First-principles data

| Crystal | Space group | Case | Functional | Remark | Result | experiment |
|---|---|---|---|---|---|---|
| C5H16N2O10P2 | P-1 | at 2 GPa | rVV10 | - | longest distance from O to its first shell of neighbours 1.668 Å; change in volume -5.753 % | - |
| NbW2MoSe8 | P3m1 | - | HSE06 | - | theoretical band gap 0.00 eV | - |
| Na2GeMoN4 | I-4 | - | HSE06 | - | mean electron mass 0.67 m_e | - |
| Ga7AlTe2Se6 | P3m1 | at 4 GPa | HSE06+D3 | - | volume 23.6 Å³/atom | - |
| BaZrO3 | I4/mcm | - | PET-OMat-S (machine-learned potential) | doubtful | volume 15.2 Å³/atom | BaZrO3 (Pm-3m): volume 14.73 Å³/atom (diffraction) |
| Ni6CoSi7 | P4/mmm | on the lattice of Ru6CoSi7 | PBEsol | - | mean distance to the nearest neighbour 2.491 Å; mean distance from the Ni site to its first shell of neighbours 2.585 Å | - |
| Zr3Pt2NiSi3 | Imm2 | - | r²SCAN | - | volume 18.1 Å³/atom | - |
| Ba2RhPdSn4 | Amm2 | at 3 GPa | PET-OMat-S (machine-learned potential) | - | volume 26.4 Å³/atom | - |
| PtAu4 | Immm | - | rVV10 | - | density of states within about 0.2 eV of the Fermi level 0.377 states/eV per atom | - |
| Fr8ZrSnTe8 | Amm2 | - | HSE06 | - | theoretical band gap 2.18 eV | - |
| Na2AgTlF6 | R3 | - | GLLB-SC | - | mean electron mass 0.74 m_e | - |
| Hf3NbO8 | Cmmm | -2% uniaxial strain along [001] | HSE06 | doubtful: a missing or small moment may come from starting with too little spin, or none | theoretical band gap 0.00 eV | - |
| delta-Pd2Al3 | - | -1% uniaxial strain along [1-100] | rSCAN | - | theoretical band gap 0.00 eV | - |
| K2InBiI6 | R3 | - | rSCAN | doubtful: it includes the strain energy of another functional's geometry | energy of formation -1.11 eV/atom | - |
| RbMg4Sb3 | P4/mmm | - | PBEsol | - | hole mass (harmonic mean over directions) 0.522 m_e | - |
| WPtNi2Al4 | R3m | +1.5% uniaxial strain along [11-20] | PBEsol | - | volume 13.3 Å³/atom | - |
| Cs3ScF6 | Fm-3m | - | LDA | - | energy of formation -3.48 eV/atom | - |
| ScTi2B6 | P6/mmm | - | HSE06 | - | density of states within about 0.4 eV of the Fermi level 0.158 states/eV per atom; shear modulus (Hill average) 263.8 GPa; Young's modulus (Hill average) 583.2 GPa; elastic constant C11 660.4 GPa; elastic constant C12 51.02 GPa; elastic constant C13 88.16 GPa | - |
| Y2ScIrAl3Sn2 | Amm2 | - | PBEsol | - | lowest optical phonon at the zone centre (negative if imaginary) 105.0 cm⁻¹ | - |
| PtAu | Cmmm | - | HSE06 | - | density of states within about 0.4 eV of the Fermi level 0.401 states/eV per atom | - |
| WC-type NbN | P-6m2 | at 1.5 GPa | r²SCAN | - | density 8.211 g/cm³; mean distance to the nearest neighbour 2.227 Å; shortest distance from Nb to another atom 2.227 Å | NbN (NaCl type, Fm-3m) at ambient pressure: density 8.4 g/cm³ |
| cubic perovskite LiTaO3 | - | - | PBEsol | doubtful | mean electron mass 0.40 m_e | - |
| ScHfTaO6 | P-31c | -2.25% biaxial strain in the (0001) plane, other dimensions held | HSE06 | - | mean distance to the nearest neighbour 1.993 Å; shortest distance from Ta to its first shell of neighbours 1.967 Å; longest distance from Ta to its first shell of neighbours 1.967 Å | - |
| CBr3F | Pnma | at 6 GPa | r2SCAN+D3(BJ) | - | volume 20.0 Å³/atom | - |
| NiO | R-3m | +1.5% uniaxial strain along [1-100], other dimensions held | PBEsol+SOC | doubtful | mean electron mass 0.92 m_e | - |
| tetragonal PbTiO3 | P4mm | +1.5% shear strain between [110] and [001] | HISS | - | theoretical band gap 3.81 eV | - |
| Cd4SSe2Te | P-4m2 | +1% uniaxial strain along [001] | HSE06 | - | volume 29.6 Å³/atom | - |
| ordered AlP0.5As0.5 | Pmn21 | - | PBEsol | - | lattice constant a 3.936 Å; lattice constant b 13.62 Å; lattice constant c 6.459 Å; density 3.066 g/cm³; mean distance to the nearest neighbour 2.390 Å; shortest distance from As to its first shell of neighbours 2.437 Å | - |
| U2Fe3Al | P63/mmc | - | SevenNet-0 (machine-learned potential) | doubtful: it relaxed to a cell whose proportions differ from the given one's by over 8% | lowest optical phonon at the zone centre (negative if imaginary) 49.85 cm⁻¹ | - |
| 1T-HfSe2 | P-3m1 | - | HSE06+D3 | - | volume 25.5 Å³/atom | - |
| Na2SrBe2F8 | R-3m | - | SG4 | doubtful: it includes the strain energy of another functional's geometry | energy of formation -3.19 eV/atom | - |
| AgCd2AlS4 | Ama2 | - | PBEsol | - | volume 22.8 Å³/atom | - |